* BN [F-43m], at 3 GPa: GFN1-xTB (tight binding) V/N 6 A^3/atom [lab value: BN (F-43m) at ambient pressure: volume = 5.91 Å³/atom (diffraction)]
* NbP [#187], -0.75% biaxial strain in the (10-10) plane: PET-OMAD-S (machine-learned potential) V/N 15 A^3/atom
* ZnGeAs2 [R3m]: DFT (r2SCAN) V/N 23 A^3/atom [lab value: ZnGeAs2 (I-42d): volume = 22.40 Å³/atom (diffraction)]
* W$_5$Ta [#65]: PW91 V/N 17 A^3/atom
* BaMnCoAs2 [I-4m2]: SevenNet-0 (machine-learned potential) V/N 21 A^3/atom
* Y$_4$Fe$_3$Rh$_6$Si$_5$ [#166]: DFT-PBE V/N 16 A^3/atom
* WMo$_2$S$_6$ [#8], -0.75% uniaxial strain along [010]: MACE-MPA-0+D3(BJ) (machine-learned potential) V/N 18 A^3/atom
* RhCuAl$_4$ [#123]: PET-OMat-S (machine-learned potential) V/N 17 A^3/atom
* ZrSi$_3$C$_2$Ge$_2$ [#8]: DFT-PBEsol V/N 15 A^3/atom
* Ba2ZrTiO6 [P4/mmm], +4.5% uniaxial strain along [001]: rigid-ion Morse (force field) (remark: doubtful) V/N 14 A^3/atom
* sphalerite (ZnS): DFT (LDA) V/N 19 A^3/atom [lab value: volume = 19.84 Å³/atom (diffraction)]
* alpha-cristobalite SiO2 [P41212], +0.75% biaxial strain in the (001) plane: PET-OMAD-S (machine-learned potential) V/N 15 A^3/atom [lab value: unstrained SiO2 (P41212): volume = 14.40 Å³/atom (338 K, diffraction)]
* Li$_3$Ag$_3$Cl$_5$Br [#156]: DFT (LDA) V/N 18 A^3/atom
* cubic BaTiO3 [Pm-3m]: DFT-PBE V/N 13 A^3/atom [lab value: volume = 12.86 Å³/atom (diffraction)]
* W4S3Se5 [Cm], -3% uniaxial strain along [010]: GFN1-xTB (tight binding) V/N 18 A^3/atom
* Na4PtPd [R-3m]: PET-OMat-S (machine-learned potential) V/N 27 A^3/atom
* Eu$_2$Pd$_2$Ge [#43]: PBE+U V/N 24 A^3/atom
* NbS2 [P-3m1]: r2SCAN+rVV10 V/N 19 A^3/atom
* LiTb$_4$CrO$_8$ [#65]: PBE+U V/N 12 A^3/atom
* Hg4Te3Se [P-43m], -0.8% uniaxial strain along [110]: Stillinger-Weber (force field) V/N 32 A^3/atom
* MnFe$_3$ [#123], +1% biaxial strain in the (110) plane: DFT-PBE V/N 11 A^3/atom
* Ga$_4$Te$_3$Se [#156], +1% uniaxial strain along [0001]: r2SCAN+D3(BJ) V/N 29 A^3/atom
* GeSi3 [P-4m2], +1.5% biaxial strain in the (100) plane: GFN1-xTB (tight binding) V/N 23 A^3/atom
* TaNbC$_2$ [#187]: DFT (LDA) V/N 13 A^3/atom
* Zn$_3$O$_4$ [#227]: PET-OMat-S (machine-learned potential) V/N 11 A^3/atom
* Cu$_{12}$Sn$_3$Sb [#25]: DFT-PBEsol V/N 14 A^3/atom
* WMo$_3$S$_6$Se$_2$ [#6]: PET-OMat-S+D3(BJ) (machine-learned potential) V/N 18 A^3/atom
* Pt$_2$Ga$_3$ [#164]: PW91 V/N 17 A^3/atom [lab value: volume = 15.95 Å³/atom (diffraction)]
* Sc$_2$Ta$_2$GaAs [#22], -1.6% biaxial strain in the (010) plane: DFT-PBE V/N 18 A^3/atom
* thortveitite-type In2Ge2O7 [C2/m]: DFT-PBE V/N 14 A^3/atom [lab value: volume = 12.73 Å³/atom (300 K, diffraction)]
* CuGaSSe [#9], at 4 GPa: DFT-PBEsol V/N 19 A^3/atom
* GaAlNP [P3m1], +1.6% biaxial strain in the (0001) plane: DFT (r2SCAN) V/N 16 A^3/atom